Formula, Symmetry, Case, Theory, Result, experiment
Mg2ScSbN4, "Pmn2_1, orthorhombic", -, evGW@r2SCAN, calculated E_g^dir 4.132 eV, -
Ba2Zn2PAsO, "Cm, monoclinic", -, sX-LDA, calculated E_g^dir 1.276 eV, -
InAl4AsSb4, "Imm2, orthorhombic", at the lattice parameters of GaAl4AsSb4, GW (G₀W₀@r2SCAN), calculated E_g^dir 2.031 eV, -
SnBrI, "Pnma, orthorhombic", ε_biax = +1% in the (001) plane, TM, calculated E_g^dir 2.442 eV, -
Y2S3, "Fddd, orthorhombic", ε_biax = +1% in the (001) plane, HSE06, calculated E_g^dir 2.838 eV, "unstrained Y2S3 (monoclinic, P21/m): band gap 2.58 eV"
C2H8ClNOGe, P-1, at 1.5 GPa, r2SCAN+D3(BJ), calculated E_g^dir 4.650 eV, -
gamma-SeO2, -, +3.6% shear deformation between [001] and [100], B1WC, calculated E_g^dir 5.138 eV, -
AlBN2, "Pmma, orthorhombic", -, rev-vdW-DF2, calculated E_g^dir 2.629 eV, -
GaScAl2N4, "I-4m2, tetragonal", -, HSE06, calculated E_g^dir 3.280 eV, -
Ta2O5, "P-1, triclinic", -, HSE06+D3, calculated E_g^dir 5.189 eV, "Ta2O5 (Amm2): band gap 4.0 eV (powder, diffuse reflectance)"
RaBi2O6, "P-31m, trigonal", -, r2SCAN, calculated E_g^dir 1.782 eV, -
CaBi2ZrO6, "R3, rhombohedral", -, r2SCAN, calculated E_g^dir 3.675 eV, -
stannite Cu2ZnSiS4, -, ε_biax = +0.8% in the (110) plane, r2SCAN, calculated E_g^dir 1.625 eV, "unstrained Cu2ZnSiS4 (wurtz-stannite, Pmn21): smallest direct gap 3.32 eV (300 K)"
ZnMgAsO4F, "C2/c, monoclinic", -, mTASK, calculated E_g^dir 5.106 eV, -
CsO4Cl, "P4_2/nmc, tetragonal", -, PBE0@PBE, calculated E_g^dir 8.466 eV, -
MgZn5Se2Te4, "P3m1, trigonal", +1.5% uniaxial strain parallel to [1-100], M06-SX, calculated E_g^dir 1.710 eV, -
Ga5As2Sb3, "I-4m2, tetragonal", -, rSCAN, calculated E_g^dir 0.343 eV, -
CsInSe2, "C2/c, monoclinic", -, rSCAN, calculated E_g^dir 2.481 eV, -
Na3TaF8, "C2/c, monoclinic", at a pressure of 2 GPa, r2SCAN, calculated E_g^dir 5.645 eV, -
C2H2N4O12, "P2_1/c, monoclinic", ε_biax = +2.4% in the (010) plane, r2SCAN, calculated E_g^dir 4.593 eV, -
Mg2SnSiAs4, "I-4, tetragonal", ε_biax = -2% in the (100) plane, BLYP+D3(BJ), calculated E_g^dir 1.234 eV, -
cubic CdS, "F-43m, cubic", +2.25% shear deformation between [110] and [001], LDA (VWN), calculated E_g^dir 0.761 eV, "unstrained CdS (sphalerite, F-43m): band gap 2.42 eV (298 K)"
Ge2PbCl7F, Cm, -, r2SCAN+rVV10, calculated E_g^dir 2.529 eV, -
MoO3-II, -, +3% uniaxial strain parallel to [100], M08-SO, calculated E_g^dir 7.819 eV, "MoO3 (orthorhombic alpha-MoO3, Pnma): smallest direct gap 3.2 eV (nanostructure, diffuse reflectance spectroscopy)"
MgCd2Zn3S6, "P3m1, trigonal", ε_biax = +2% in the (11-20) plane, evGW@r2SCAN, calculated E_g^dir 2.850 eV, -
RbPbGeO3F, "P-6m2, hexagonal", -, r2SCAN0, calculated E_g^dir 5.503 eV, -
Cd4OTe3, "P3m1, trigonal", -, HSE12, calculated E_g^dir 0.696 eV; direction-averaged hole mass m_h (harmonic mean) 0.261 m_e, -
Hf3S5Se, "R3, rhombohedral", -, HSE06, calculated E_g^dir 2.293 eV, "Hf3S5Se (alloy, P-3m1): band gap 1.73 eV (300 K, optical absorption edge)"
As2SSe2, "C2/m, monoclinic", at a pressure of 1 GPa, HSE06+D3(BJ), calculated E_g^dir 1.217 eV; direction-averaged hole mass m_h (harmonic mean) 0.414 m_e; median optical transition energy 3.375 eV, -
MgCd7SeTe7, "Pmm2, orthorhombic", -, HSE06, calculated E_g^dir 1.607 eV, -
Ba2SeH2, I4/mmm, -0.8% uniaxial strain along [100], ωB97X, calculated E_g^dir 7.605 eV, -
orthorhombic BeSiN2, "Pna2_1, orthorhombic", ε_biax = +1.5% in the (001) plane, HSEsol, calculated E_g^dir 6.598 eV, -